Computed values

tetragonal CaAg2Zn2 (space group I4/mmm, tetragonal), neutral vacancy on the Ag sublattice, supercell of 25 atoms; MS-B86bl; mean density of states in a window of roughly ±0.4 eV centred on EF: 0.434 states/eV per atom
tetragonal TiTa2NbC4 (space group I-4m2, tetragonal); HSE06 hybrid DFT; calculated bandgap energy: 0.00 eV
TaWMo2 (space group Immm); DFT (PBEsol); V/N: 15.9 Å^3/atom
Al6P5Sb (space group C2), S substituting for Sb, 1 in 4; PBEsol+D3(BJ); calculated max. energy gap near EF: 0.887 eV; calculated energy gap between occupied and unoccupied states: 0.000 eV
rhombohedral AlSnS2 (space group R-3m, rhombohedral), neutral vacancy on the S sublattice, 28-atom cell, μi = μi(pure element); r2SCAN meta-GGA; defect formation enthalpy ΔHf: 1.31 eV
trigonal Ti2AgAl3 (11-20) (space group P3m1, trigonal), thickness t = 8.7 Å; r2SCAN meta-GGA; mean nearest-neighbor separation: 2.718 Å; film thickness measured between the outermost atomic centers: 7.177 Å; min. internuclear distance: 2.647 Å
Mn3Rh2Se8 (space group C2/m); r²SCAN+rVV10 (remark: not the ground state); mean density of states in a window of roughly ±0.4 eV centred on EF: 0.256 states/eV per atom; degree of spin polarisation around EF: 55.05 %; largest single-site spin moment (m_max): 4.460 μ_B
tetragonal TiZrCN (space group P4mm, tetragonal), B incorporated on the C sublattice (next to 5 Ti and 1 Zr), site fraction 1/8; r2SCAN meta-GGA; cell length a: 3.185 Å; c: 9.007 Å; mean dopant-site bond length (CN = 6): 2.240 Å; volume change per atom: 0.667 %
hexagonal Hf4SbAsP2 (11-20) (space group P-6m2, hexagonal), thickness t = 7.4 Å; DFT (PBEsol); E_vac − EF: 4.11 eV
ziesite (Cu2V2O7); AM05 (remark: not the ground state; doubtful: the run may have ended in a false, metastable or unconverged electronic or spin state); largest single-site spin moment (m_max): 0.001 μ_B [measured: Cu2V2O7 (Fdd2): ordered moment = 0.84 μB (for Cu, 5 K, neutron powder diffraction)]
monoclinic La2GaN3 (space group C2/c, monoclinic); PET-OMat-S (machine-learned potential); enthalpy of formation: -1.11 eV/atom
tetragonal Hf4Zr3C2N5 (space group I4mm, tetragonal); SevenNet-0 (machine-learned potential); second-order elastic constant C44: 90.25 GPa; Poisson's ratio νH in the Hill approximation: 0.301